Formula  Space group  System  expt.  Theory  Volume [Å³/atom]
Cd4PbTe5  R-3m  at p = 4.5 GPa  -  r²SCAN  27.2
Pt3Ag  Pmm2  -  Pt3Ag (Pm-3m): volume = 14.83 Å³/atom (diffraction)  WC  15.5